DFT results

With hybrid DFT (HSE06), we obtain for tetragonal ScBa₂O₄(100) (No. 139) (6.2 Å thick layer) a theoretical band-gap energy of 0.00 eV.
With DFT (r2SCAN), we obtain for rhombohedral TaAu₃SeS₃ (No. 160) a theoretical band-gap energy of 0.63 eV.
Calculations on orthorhombic BiAsSe(110) (No. 62) (7.0 Å thick layer) with DFT (PBEsol) yield a theoretical band-gap energy of 0.26 eV.
Calculations on monoclinic Zn₂PdNi₃La₄ (No. 8) with hybrid DFT (HSE06) yield a theoretical band-gap energy of 0.00 eV.
With hybrid DFT (HSE06), we obtain for orthorhombic VNbSi(001) (No. 62) (3.9 Å thick layer) a theoretical band-gap energy of 0.00 eV.
With hybrid DFT (HSE06), we obtain for BaCa3O4 (Pm-3m) a theoretical band-gap energy of 3.83 eV.
Calculations on tetragonal PdLaGeP(100) (No. 129) (12.5 Å thick layer) with HSE12s yield a theoretical band-gap energy of 0.00 eV.
Calculations on orthorhombic ZrCa₂O₄(100) (No. 55) (14.2 Å thick layer) with DFT (r2SCAN) yield a theoretical band-gap energy of 3.05 eV.
Calculations on tetragonal ordered Sr₀.₅Ca₁.₅Zn(110) (No. 99) (7.9 Å thick layer) with DFT (r2SCAN) yield a theoretical band-gap energy of 0.00 eV.
With hybrid DFT (HSE06), we obtain for NbFe (Pm-3m) a theoretical band-gap energy of 0.00 eV.
With HSE06+D3(BJ), we obtain for a two-dimensional crystal of monoclinic Sn₄VSe₁₀ (No. 12) (1L) a theoretical band-gap energy of 0.00 eV.
Calculations on a (10-10) film of Fe3Sn (about 9 Å thick, with Ga for the outermost Sn) with HSE03 yield a theoretical band-gap energy of 0.00 eV.
With DFT (r2SCAN), we obtain for CdI2-type CoBr₂ a theoretical band-gap energy of 1.47 eV. As measured, CoBr2 (P-3m1) has a band gap of 3.0 eV (film, 1 layer, scanning tunnelling spectroscopy).
With DFT (PBEsol), we obtain for rhombohedral Zn₂Pt₃Ti₂(0001) (No. 166) (6.6 Å thick layer) a theoretical band-gap energy of 0.00 eV.
Calculations on tetragonal Ta₂Ge (No. 140) with hybrid DFT (HSE06) yield a theoretical band-gap energy of 0.00 eV. In the lab, Ta2Ge (phase not stated) shows a band gap of 0 eV (a metal, no gap).
With r2SCAN+D3(BJ), we obtain for monoclinic OsLi₃O₄(010) (No. 12) (5.8 Å thick layer) (remark: not the ground state) a theoretical band-gap energy of 0.69 eV.
With HISS, we obtain for tetragonal HgTl₂GeTe₄(100) (No. 121) (4.2 Å thick layer) a theoretical band-gap energy of 1.27 eV.
With HSEsol, we obtain for hexagonal Cd₃SSe₂(101̄0) (No. 186) (7.3 Å thick layer) a theoretical band-gap energy of 2.16 eV.
With hybrid DFT (HSE06), we obtain for trigonal Pd₂ZrO₆ (No. 162) a theoretical band-gap energy of 2.91 eV.
Calculations on monoclinic Al₄Cu₃Ir₄Mo(100) (No. 5) (8.1 Å thick layer) with hybrid DFT (HSE06) yield a theoretical band-gap energy of 0.00 eV.
With BLYP, we obtain for rhombohedral SrCsBr₃ (No. 148) a theoretical band-gap energy of 4.90 eV.
With hybrid DFT (HSE06), we obtain for tetragonal Cu₄Au (No. 87) a theoretical band-gap energy of 0.00 eV.
Calculations on monoclinic Ni₈Co₃(100) (No. 12) (7.5 Å thick layer) with LDA (VWN) yield a theoretical band-gap energy of 0.00 eV.
Calculations on hexagonal Ga₅Sr(101̄0) (No. 191) (11.8 Å thick layer) with optPBE-vdW yield a theoretical band-gap energy of 0.00 eV.
Calculations on rhombohedral Zn₂CuAg(112̄0) (No. 166) (6.9 Å thick layer) with SOGGA yield a theoretical band-gap energy of 0.00 eV.
With r2SCAN+rVV10, we obtain for tetragonal Al₂PtRhLa (No. 129) a theoretical band-gap energy of 0.00 eV.
With hybrid DFT (HSE06), we obtain for the (100) surface of Rh3Cu (I4/mmm) (9.3 Å film) a theoretical band-gap energy of 0.00 eV.
With DFT (r2SCAN), we obtain for orthorhombic Sc₄AsSeS₂ (No. 65) a theoretical band-gap energy of 0.00 eV.
With HISS, we obtain for thortveitite-type Er₂Si₂O₇ a theoretical band-gap energy of 7.20 eV.
Calculations on monoclinic In₃MnZr (No. 10) with AM05 (remark: not the ground state) yield a theoretical band-gap energy of 0.00 eV.
Calculations on tetragonal CuFeHf₂ (No. 123) with HSE12 yield a theoretical band-gap energy of 0.00 eV.
Calculations on a (100)-oriented film of VNa₂KO₄ (thickness t ≈ 14 Å (ordered-cell indices), Se substitution at the outermost O sites) with HSE12 yield a theoretical band-gap energy of 2.98 eV.